DFT results

Task: estimate the DFT (LDA) result for a sheet of InGaS2 (+2% biaxial strain in its plane) (remark: doubtful).
Answer: directional harmonic mean hole mass ⟨1/m_h*⟩⁻¹ 3.455 m_e

Task: estimate the DFT (LDA) result for tetragonal PtCoNi6 [#123].
Answer: magnetization M 0.68 μ_B/atom

Task: estimate the DFT (LDA) result for HfTi4N5 [Immm] (remark: doubtful: it includes the strain energy of another functional's geometry).
Answer: heat of formation -2.16 eV atom⁻¹

Q: What does DFT-r2SCAN give for cubic MgPt2 [#227]?
A: The cell volume per atom is 17.3 Å^3/atom.

Task: estimate the PBE+D3 result for trigonal Al4TeSeS2 [#156] (P3m1 atomic arrangement with 0% mixed pairs) (remark: doubtful: it includes the strain energy of another functional's geometry).
Answer: heat of formation -0.71 eV atom⁻¹

Q: What does SevenNet-l3i5 (machine-learned potential) give for HfZrGe2O8 [Pmm2] (remark: without LO-TO splitting)?
A: The highest optical phonon frequency at Γ is 702 cm⁻¹.

Task: estimate the PET-MAD-S 1.6 (machine-learned potential) result for NaScAl4 [Pm] (remark: without LO-TO splitting).
Answer: highest optical phonon frequency at Γ 331 cm⁻¹

Q: What does PET-MAD-S 1.6 (machine-learned potential) give for a free-standing 2D crystal of BiSbSe3 (in-plane ε_xx = ε_yy = -2%)?
A: The minimum optical phonon frequency ω_min at the Γ point (imaginary modes negative) is 41.68 cm⁻¹.

Task: estimate the PBE+D2 result for tetragonal YInN2 [#123].
Answer: heat of formation -0.80 eV atom⁻¹

Q: What does DFT (LDA) give for monoclinic ordered TiGe0.25Si1.75 [#5] (remark: doubtful: the average over energy may be far from the value at the Fermi level itself, and can even change the other way)?
A: The N(E) within ~0.4 eV of E_F is 0.367 states/eV per atom.

Q: What does DFT-r2SCAN give for tetragonal ThPt2Ge2 [#129] (+2% (001) biaxial strain, out-of-plane dimension fixed)?
A: The mean NN distance is 2.674 Å, the distance from platinum to the closest atom in its first coordination shell is 2.485 Å and the longest Pt bond length in the first coordination shell is 2.583 Å.

Task: estimate the rSCAN result for tetragonal VO [#139] (at p = 8 GPa).
Answer: cell volume per atom 9.6 Å^3/atom
As measured, VO (Fm-3m) at ambient pressure has a volume of 8.57 Å³/atom (diffraction).